r²SCAN predicts that ZnIn₂SiO₆ [P4/mmm] has a calculated band gap of 0.00 eV.
PET-OMat-S (machine-learned potential) predicts that MnFeNi₆ [P4/mmm] has a volume of 11.2 Å³/atom.
r²SCAN gives AgFeC₂O₆ [R3̄] (ε = -3% along [0001], all other strain components zero) (remark: not the ground state) a largest spin moment on one atom of 3.962 μB.
In experiments on unstrained NbPd3 (I4/mmm), the volume is 14.90 Å³/atom (diffraction). r²SCAN predicts that D022 NbPd₃ [I4/mmm] (biaxial ε∥ = -1.2%, (100) plane) has a volume of 15.2 Å³/atom.
LDA predicts that MnPtNi₆ [P4/mmm] (remark: doubtful: it includes the strain energy of another functional's geometry) has an energy of formation of -0.01 eV/atom.
GGA-PBEsol predicts that Si2Sb2O [Cmc21] has an energy of formation of -0.48 eV/atom.
LDA gives VTaC₂ [P2/m] a calculated band gap of 0.00 eV.
PET-OMat-S (machine-learned potential) predicts that Co₄TiZrSi₄ [C2/m] has a lowest optical phonon at the zone centre (negative if imaginary) of 106.6 cm⁻¹.
GFN1-xTB (tight binding) gives SiGe [P6₃mc] (initially P63mc) a shear modulus (Hill average) of 36.65 GPa, a Young's modulus (Hill average) of 94.88 GPa, an elastic constant C11 of 132.4 GPa, an elastic constant C12 of 56.53 GPa, an elastic constant C13 of 41.16 GPa and an elastic constant C33 of 149.2 GPa.
GGA-PBEsol predicts that AuPdSnBi [P3m1] (remark: doubtful) has a mean Fermi velocity of 8.932 10⁵ m/s.
GGA-PBE gives HgMnSi [F-43m] (remark: not the ground state) a density of states within about 0.2 eV of the Fermi level of 0.503 states/eV per atom, a mean Fermi velocity of 5.164 10⁵ m/s, a spin polarisation near the Fermi level of -35.18 %, an elastic constant C11 of 58.40 GPa, an elastic constant C12 of 72.77 GPa and an elastic constant C44 of 2.39 GPa.
PET-OMat-S (machine-learned potential) predicts that AlIn₃N₂As₂ [Pm] (uniaxial [100] strain of -0.75%) has a volume of 19.6 Å³/atom.
In experiments on unstrained Sb2Se3 (Pnma), the volume is 26.92 Å³/atom (diffraction). PET-OMat-S+D3(BJ) (machine-learned potential) predicts that diantimony triselenide (Sb₂Se₃) [Pnma] (biaxial ε∥ = +0.75%, (100) plane) has a volume of 26.6 Å³/atom.
Experimentally, unstrained CdS (P63mc) has a band gap of 2.4 eV (bulk). HSE06@PBE gives wurtzite cadmium monosulfide [P6₃mc] (under +4.5% shear between [112̄0] and [0001]) a calculated band gap of 1.91 eV.
GGA-PBEsol gives cobalt monoboride (CoB) [Pnma] (remark: doubtful) a density of states within about 0.2 eV of the Fermi level of 0.173 states/eV per atom.
When unstrained GaN (P63mc) is measured, the highest zone-centre phonon is 692 cm⁻¹ (300 K, inelastic x-ray scattering). Tersoff (force field) predicts that wurtzite gallium mononitride [P6₃mc] (biaxial ε∥ = +0.8%, (101̄0) plane) (remark: without LO-TO splitting) has a top optical phonon of 779 cm-1.